Computed values

compound	space group	case	expt.	method	remark	vacuum work function [eV]
rock-salt ScS	Fm-3m	(001) surface, 12.9 Å film	-	LDA	-	3.06
BaGa4Sn (11-20)	P3m1, #156	slab thickness = 4.8 Å	-	LDA	-	3.59
rock salt tantalum monocarbide (001)	Fm-3m, #225	slab thickness = 4.5 Å	work function 4.3 eV ((001) face, experiment quoted from Aizawa)	LDA	-	3.48
WRuO4 (010)	Cmmm, #65	slab thickness = 10.3 Å	-	PBEsol	-	5.25
TiGeSb	-	(100) film, about 7 Å thick, with Bi for the outermost Sb	-	rSCAN	-	4.20
Ru3Ga (0001)	P63/mmc, #194	slab thickness = 4.3 Å	-	optB88-vdW	-	5.07
TiSnS2Se2	Cm, #8	two-dimensional crystal, layer count 2	-	r²SCAN+D3(BJ)	doubtful	5.97
Ti4S4Te3Se	-	two-dimensional crystal	-	PBE	doubtful	5.11
Li2F	P-3m1	(11-20) surface, 5.8 Å film	-	RPBE	-	2.45
HfZr	P-6m2	(11-20) surface, 6.3 Å film	-	WC	-	3.21
Mn3Pt (10-10)	P63/mmc, #194	slab thickness = 8.9 Å	-	LDA	doubtful	5.25
IrCo (10-10)	P63/mmc, #194	slab thickness = 6.9 Å	-	PBE	not the ground state	5.03
TiMoN2 (10-10)	P-3m1, #164	slab thickness = 4.9 Å	-	PBEsol	-	4.38
TiTaC2 (11-20)	R-3m, #166	slab thickness = 9.3 Å	-	WC	-	3.84
Te11Se	C2	(001) surface, 17.7 Å film	-	PBEsol	-	4.78
SnSTe	Pm	sheet, 2 layers	-	PBE+D3(BJ)	doubtful	5.55